First-principles data

r2SCAN gives the (110) surface of MgZnO2 (P4/mmm) an ionization potential (IP) of 4.6 eV. r2SCAN+D4 gives orthorhombic Ta₅O₁₁Cl₂ (Amm2, #38) a net magnetic moment μ of 0.0 Bohr magnetons per atom. r2SCAN+D4 gives orthorhombic BiTe₃ (Cmcm, #63) a formation energy from the elements of 0.0 eV per atom. a hybrid's calculation of manganese's light (HSE06 ΔSCF on r2SCAN+U's structure, scaled to measurement) gives tetragonal NaMgSbO₄ (I-42d, #122) (ion: Mn2+) a Mn²⁺ emission energy of 2.47 eV. r2SCAN+U gives CuTa16Mo7O48 (P1) a modulus of rigidity (G) of 84 GPa and an E of 217 GPa. HSEsol predicts that rhombohedral CsTiO(OH)₃ (R-3m, #166) has a cell volume per atom of 15 Å³/atom. BEEF-vdW gives cubic Ba₆Mg₁₉In₄ (F-43m, #216) a net magnetic moment μ of 0.0 Bohr magnetons per atom. HSE06 gives triclinic Zn₃Be₈InTe₁₂ (P1, #1) a formation energy from the elements of -0.5 eV per atom. HSE06+D3 gives Li4Sr2BiSbI2 (R3m) a formation energy from the elements of -1.2 eV per atom. RPBE gives the (0001) surface of Pd2PTe3 (P-3m1) a RPBE ΔE_ads(*H) of -0.53 eV. r2SCAN predicts that rhombohedral Ba₇EuZr₂Ti₆O₂₄ (R3m, #160) has an incompressibility of 136 GPa. r2SCAN gives triclinic Cs₁₆K₂Ti₄O₁₇ (P-1, #2) a net magnetic moment μ of 0.0 Bohr magnetons per atom. r2SCANh gives rhombohedral La₆Cu₇GaO₁₄ (R-3, #148) a calculated VBM–CBM gap of 3.3 eV. SCAN gives orthorhombic SrLaSiO₃N (Pnma, #62) a net magnetic moment μ of 0.0 Bohr magnetons per atom. r2SCAN+rVV10 predicts that the (100) surface of AuInO2F2 (P2/m) has an ionisation potential from a semi-local functional of 7.48 eV and an EA (semi-local DFT) of 6.03 eV. r2SCAN+rVV10 predicts that cubic AgCo₂Se₄ (Fd-3m, #227) has a cell volume per atom of 19 Å³/atom. r2SCAN gives tetragonal NiPd₃Pt₂ (P4/mmm, #123) a net magnetic moment μ of 0.5 Bohr magnetons per atom. r2SCANh predicts that NiGa16TiSn6O40 (P1) has a calculated VBM–CBM gap of 2.6 eV. r2SCAN gives orthorhombic Ca₅Tb₄Ge₁₀ (Cmmm, #65) a formation energy from the elements of -0.8 eV per atom. r2SCAN gives rhombohedral ordered Mg₂.₄Zn₀.₆Pt₂ (R3m, #160) a net magnetic moment μ of 0.0 Bohr magnetons per atom. r2SCAN predicts that rhombohedral Rb₈K₆Si₄Te₃F₂₄ (R-3m, #166) has a net magnetic moment μ of 0.0 Bohr magnetons per atom. r2SCAN gives Ti5Ta2Ir2C6 (R-3m) an incompressibility of 272 GPa. r2SCAN predicts that NaHf3TaC3Se2 (R3m) has a net magnetic moment μ of 0.0 Bohr magnetons per atom. HSE06 predicts that trigonal Al₁₄Si₃N₁₈ (P3m1, #156) has a calculated VBM–CBM gap of 4.5 eV.